Computed values

Crystal & Symmetry & Case & Functional & Remark & Work function Φ [eV] & measured \\
\hline
L10 NiCu (110) surface & - & 7.0 Å film & PBE & - & 4.86 & - \\
rammelsbergite (nickel diarsenide) & - & (100) slab, 11.7 Å film & r2SCAN & - & 4.85 & - \\
delta′-niobium nitride (11-20) surface & P6$_3$/mmc & 8.9 Å film & PBEsol & - & 3.97 & NbN (phase not stated): work function 3.92 eV \\
hexagonal AuCu intermetallic & P-6m2 & (11-20) slab, 5.7 Å film & r2SCAN & - & 4.90 & - \\
cubic TaNb$_3$ intermetallic & Fm-3m & (110) slab, 4.7 Å film & PBEsol & - & 4.55 & - \\
CuAl5 & Cmmm & (100) surface, 7.9 Å film & LDA & - & 4.34 & - \\
AgAl3 & C2/m & (010) surface, 8.9 Å film & PBE & - & 3.99 & - \\
monoclinic titanium tin sulfide (TiSnS$_4$) & P2/m & 2D form, 1 layer & PBE & doubtful & 6.29 & - \\
tetragonal lanthanum cobalt silicide (LaCoSi) & P4/nmm & (100) slab, 8.0 Å film & LDA & - & 3.24 & LaCoSi (P4/nmm): work function 2.7 eV \\
trigonal SiAl$_2$ (10-10) surface & P-3m1 & 22.2 Å film & PW91 & - & 4.22 & - \\
tetragonal strontium copper antimonide (SrCu$_2$Sb$_2$) & P4/nmm & (100) slab, 9.0 Å film & PBEsol & - & 4.06 & - \\
tetragonal PtZnAl$_4$ intermetallic & I422 & (100) slab, 6.1 Å film & LDA & - & 4.51 & - \\
tetragonal tungsten arsenide (WAs) & I4$_1$md & (110) slab, 7.1 Å film & PBEsol & - & 4.56 & - \\
Li & Im-3m & (110) surface, 14.6 Å film & PBE+D3(BJ) & - & 3.48 & Li (bcc, Im-3m): work function 2.9 eV (polycrystal, field emission) \\
trigonal Te & P3121 & (0001) surface, 11.9 Å film & PBE & - & 5.38 & Te (P3121): work function 4.7 eV (contact potential) \\
Cr3Fe2 & C2/m & (100) surface, 5.7 Å film & LDA & - & 4.69 & - \\
1T-platinum diselenide & P-3m1 & 2D form, 3 layers & r2SCAN+rVV10 & - & 4.85 & - \\
Ta3Ge5Si & C2 & (001) surface, 13.5 Å film & r2SCAN & - & 4.55 & - \\
InGaTe2 & - & Hg substituting for Ga in a sheet, 1 in 9 & PBE & - & 4.89 & - \\
hcp Al & P63/mmc & (10-10) surface, 9.8 Å film & WC & - & 4.13 & Al (phase not stated): work function 4.2 eV (average over surfaces) \\
rutile ruthenium dioxide (100) surface & - & 4.5 Å film & AM05 & - & 5.31 & RuO2 (P42/mnm): work function 4.95 eV (uniformly oxidised above 600 C) \\
Ta2NbC3 & Immm & (001) surface, 14.3 Å film & LDA & - & 4.47 & - \\
TaAl & P-6m2 & (11-20) surface, 5.9 Å film & WC & - & 4.04 & - \\
half-Heusler TaFeSb & F-43m & (110) surface, 4.2 Å film & PBEsol & - & 4.28 & - \\
trigonal gallium indium antimonide (Ga$_2$InSb$_3$) & P3m1 & (11-20) slab, 6.6 Å film & PBEsol & doubtful & 4.61 & - \\
tetragonal lanthanum antimonide (La$_2$Sb) & I4/mmm & (100) slab, 7.0 Å film & revPBE & - & 1.94 & - \\
hexagonal NbCu intermetallic & P6$_3$/mmc & (11-20) slab, 4.0 Å film & PBE & - & 4.31 & - \\
monoclinic niobium tungsten sulfide (NbWS$_4$) & Cm & 2D form, 2 layers & PBE & - & 5.98 & - \\
LiCaMg2 & P4/mmm & (110) surface, 10.2 Å film & PBEsol & - & 3.18 & - \\
hexagonal scandium gold germanide (ScAuGe) & P6$_3$mc & (11-20) slab, 4.4 Å film & WC & - & 4.22 & - \\
Au2AgSn & Cmcm & (001) surface, 9.8 Å film & optB88-vdW & - & 4.84 & - \\
V2N3 & P-3m1 & (10-10) surface, 4.8 Å film & PBEsol & - & 3.89 & - \\